Computed values

At the DFT-PBE level, Na2CoO3 [Cmc21] shows a formation energy of -1.26 eV/atom.
At the DFT (r2SCAN) level, Y2Th4O11 [Cm] shows a volume of 15.2 Å³/atom.
According to r2SCANh, LaAgOS [P4/nmm] has a net magnetic moment of 0.00 μB/atom.
At the r2SCAN+rVV10 level, BaFe2Cl8 [I-4] shows a formation energy of -1.65 eV/atom.
According to DFT (r2SCAN), Li2RhF6 [P42/mnm] has a volume of 10.7 Å³/atom. In the lab, Li2RhF6 (P42/mnm) shows a volume of 10.83 Å³/atom (diffraction).
According to DFT-PBEsol, AcNi2Sn2 [P21/m] has a density of 9.34 g/cm³ and a states at Fermi level of 0.69 per eV per atom.
At the hybrid DFT (HSE06) level, CsIn3As2Te2 [I-4m2] shows a theoretical band gap of 0.95 eV.
According to r2SCAN+U, Mn3Fe2O2F8 [P-421m] has a formation energy of -2.59 eV/atom.
According to DFT-PBE, ordered Ba0.5Sr0.5Te [Fm-3m] has a formation energy of -1.58 eV/atom.
At the DFT-PBE level, Ti3Sn [Cmcm] (no spin) shows a formation energy of -0.30 eV/atom.
At the hybrid DFT (HSE06) level, zirconium diiodide [Pnma] shows a theoretical band gap of 0.67 eV. In experiments on ZrI2 (α (β-MoTe2 type), P21/m), the band gap is 0.1 eV (approximate, electrical).
At the hybrid DFT (HSE06) level, spinel cadmium indium selenide shows a volume of 26.7 Å³/atom.
At the DFT (r2SCAN) level, Ar4CsKSe [P-6m2] shows a net magnetic moment of 0.00 μB/atom.
According to DFT-PBE, TiTaO4 [Cmmm] has a largest atomic moment of 0.41 μB, a magnetisation of 0.13 T, a size of the spin polarisation at Fermi level of 67 % and a lead of parallel spins over the best other order of 9 meV per magnetic atom.
According to r2SCAN+rVV10, Ag2B4O7 [P-6] has a volume of 9.8 Å³/atom.
At the DFT (r2SCAN) level, Li8Sb2O8(O2) [P-1] shows a formation energy of -1.87 eV/atom.